Crystal	Space group	Case	measured	Functional	V/N [Å³/atom]
K2Li3AuO4	C2/m	-	-	DFT-r2SCAN	12.8
alpha-bismuth oxide	-	treated as non-magnetic	Bi2O3 (P21/c): volume 16.47 Å³/atom (diffraction)	DFT-r2SCAN	16.7
tetragonal K2LiCrF6	P4/mmm, #123	-	-	r2SCAN+U	13.3
tetragonal FeRuAl2	I4/mmm, #139	-	-	DFT-r2SCAN	13.1
rhombohedral Li5Si2	R-3m, #166	-	-	DFT-PBE	14.2
BaZrF6	Fm-3m	-	BaZrF6 (Cmme): volume 15.02 Å³/atom (293 K, diffraction)	DFT-r2SCAN	24.6
tetragonal Rb3ZrF7	P4/mbm, #127	-	-	DFT-r2SCAN	18.9
orthorhombic Nb5CoAuGa	Fmmm, #69	-	-	DFT-r2SCAN	16.7